Task: estimate the PBEsol+D3(BJ) result for GaInSe2 (space group P3m1, no. 156).
Answer: direction-averaged hole mass mh (harmonic mean) 0.106 mₑ

Task: estimate the GLLB-SC result for InGaO3 (space group R-3) (-1.2% biaxial strain in the (0001) plane).
Answer: conduction-band effective mass 0.25 mₑ

Q: What does DFT-PBE give for Ge4Si3Sn (space group P-4m2, no. 115) (-0.8% strain applied along the [001] axis)?
A: The atomic volume is 23.6 Å3/atom.

Task: estimate the PET-OMat-S (machine-learned potential) result for AlBi2O6Ti (space group R-3, no. 148) ((0001) biaxial strain, ε = +2.4%).
Answer: atomic volume 12.3 Å3/atom

Task: estimate the DFT-PBEsol result for Cl6CsGe2Rb (space group Pm, no. 6) (+1.6% axial strain along [100] at fixed cross-section) (remark: doubtful).
Answer: conduction-band effective mass 1.20 mₑ

Task: estimate the DFT-PBEsol result for InGaAsSb (space group Cm).
Answer: formation energy -0.14 eV per atom

Q: What does DFT-PBEsol give for In2LaLuO6 (space group R32, no. 155) (remark: doubtful)?
A: The direction-averaged hole mass mh (harmonic mean) is 1.291 mₑ.

Q: What does DFT (r2SCAN) give for AuInS2 (space group P3m1) (remark: doubtful: it includes the strain energy of another functional's geometry)?
A: The formation energy is -0.34 eV per atom.

Q: What does SCAN give for Mg4S2Te3Zn (space group Cm, no. 8) (constrained to the Cd4ZnS2Te3 lattice)?
A: The direction-averaged hole mass mh (harmonic mean) is 0.397 mₑ.

Task: estimate the PET-OMAD-S (machine-learned potential) result for Br2KLi (space group P4/mmm, no. 123).
Answer: lowest zone-center optical phonon frequency (negative if imaginary) -167.3 1/cm

Q: What does DFT-PBEsol give for CuPt-type GaInP2 (1.5 GPa)?
A: The lattice parameter a is 3.971 Å, the unit cell dimension c is 19.56 Å, the density is 4.596 g/cm3, the mean NN distance is 2.387 Å, the distance from phosphorus to the closest atom in its first coordination shell is 2.333 Å and the maximum distance from P to its first-shell neighbors is 2.525 Å.

Q: What does PET-OMAD-S (machine-learned potential) give for cubic O3SrTi (space group Pm-3m, no. 221) (-1% strain applied along the [001] axis)?
A: The ΔE vs. the undeformed cell is 1.098 meV/atom and the stress along the uniaxial loading direction (positive for tension) is -3.019 GPa.

Q: What does DFT-PBEsol give for KLiNb2O6 (space group R32, no. 155) (3 GPa)?
A: The lattice parameter a is 5.428 Å, the unit cell dimension c is 13.68 Å, the density is 4.677 g/cm3, the mean NN distance is 2.051 Å, the distance from potassium to the closest atom in its first coordination shell is 2.529 Å and the maximum distance from K to its first-shell neighbors is 2.900 Å.

Task: estimate the LAK result for C2Co3Cu3Mg2 (space group P-4m2, no. 115) (constrained to the Mg2Co3Pt3C2 lattice).
Answer: DOS within ~0.2 eV of EF 0.274 states/eV per atom, spin polarisation near the Fermi level -63.47 % and highest spin magnetic moment among all atomic sites 1.891 Bohr magnetons

Q: What does r²SCAN+rVV10 give for CdS3Se2Zn4 (space group R3m, no. 160)?
A: The atomic volume is 21.6 Å3/atom.

Task: estimate the r²SCAN+SOC result for MoW (space group Imma, no. 74) (starting from the Imma phase).
Answer: calculated electronic band gap 0.00 eV

Q: What does DFT (r2SCAN) give for β-tin-type InSb ((001) biaxial strain, ε = +1%)?
A: The lattice parameter a is 5.911 Å, the unit cell dimension c is 3.195 Å, the density is 7.037 g/cm3, the mean NN distance is 3.062 Å, the distance from antimony to the closest atom in its first coordination shell is 3.062 Å and the maximum distance from Sb to its first-shell neighbors is 3.195 Å.
As measured, unstrained InSb (zincblende, F-43m) has a density of 5774 kg/m³ (300 K).

Q: What does PBE+U give for Ca2MnO4 (space group I41/acd)?
A: The highest spin magnetic moment among all atomic sites is 2.980 Bohr magnetons.
Measurements on it find an ordered moment of 2.6 μB (for Mn, 1.5 K, neutron powder diffraction).

Q: What does GFN1-xTB (tight binding) give for Co3RhSi4 (space group R3, no. 146) (remark: without LO-TO splitting)?
A: The highest Γ-point phonon frequency is 391 1/cm.

Q: What does PET-MAD-S 1.6 (machine-learned potential) give for alpha-N4Si3 ((0001) biaxial strain, ε = -1%)?
A: The atomic volume is 10.3 Å3/atom.
In the lab, unstrained N4Si3 (P31c) shows a volume of 10.49 Å³/atom (diffraction).

Q: What does PET-OMAD-S (machine-learned potential) give for Ba2LaNbO6 (space group C2/m, no. 12) (+3% axial strain along [001] at fixed cross-section)?
A: The ΔE vs. the undeformed cell is 8.627 meV/atom and the stress along the uniaxial loading direction (positive for tension) is 5.606 GPa.

Task: estimate the DFT-PBEsol result for Cu4O2SSe (space group P2, no. 3) ((001) biaxial strain, ε = -1.5%) (remark: doubtful).
Answer: average in-plane stress (σxx + σyy)/2 (tensile > 0) -1.575 GPa

Q: What does r²SCAN+D3(BJ) give for beta-GaN?
A: The atomic volume is 11.6 Å3/atom.
In the lab, GaN (P63mc) shows a volume of 11.52 Å³/atom (diffraction).

Task: estimate the DFT-PBE result for KAgVF6 (space group F-43m) (on the lattice of KNaVF6).
Answer: DOS within ~0.2 eV of EF 0.847 states/eV per atom, spin polarisation near the Fermi level 100 % and highest spin magnetic moment among all atomic sites 1.058 Bohr magnetons

Q: What does DFT-PBE give for delta′-Al3Li ([001], [110] shear strain component = +4.5%)?
A: The lowest zone-center optical phonon frequency (negative if imaginary) is 199.4 1/cm.

Task: estimate the DFT-PBE result for C2Cr3Fe3Ta6 (space group Imm2, no. 44).
Answer: net magnetic moment μ 0.25 Bohr magnetons per atom

Q: What does DFT-PBEsol give for GaInO6Zn3 (space group R3m, no. 160)?
A: The atomic volume is 11.7 Å3/atom.

Task: estimate the HSE06@PBE result for a 2D slab of OTl2 (biaxial in-plane strain ε = -3%).
Answer: E_vac − E_VBM 5.33 eV

Task: estimate the DFT-PBE result for Al3BN4 (space group Pmm2, no. 25).
Answer: atomic volume 9.4 Å3/atom

Q: What does DFT-PBE give for SmPtSi3 (space group I4mm)?
A: The lattice parameter a is 4.305 Å, the unit cell dimension c is 9.733 Å, the density is 7.913 g/cm3, the mean NN distance is 2.560 Å, the distance from samarium to the closest atom in its first coordination shell is 3.150 Å and the maximum distance from Sm to its first-shell neighbors is 3.405 Å.

Task: estimate the DFT-PBEsol result for CaCd6Hf (space group P4/mmm, no. 123) (+1.6% axial strain along [100] at fixed cross-section).
Answer: mean NN distance 3.034 Å, distance from calcium to the closest atom in its first coordination shell 3.101 Å and maximum distance from Ca to its first-shell neighbors 3.231 Å

Task: estimate the vdW-DF result for α-Pt2Si (remark: doubtful: the differences between the cells may be largely numerical noise or rounding; without LO-TO splitting).
Answer: highest Γ-point phonon frequency 300 1/cm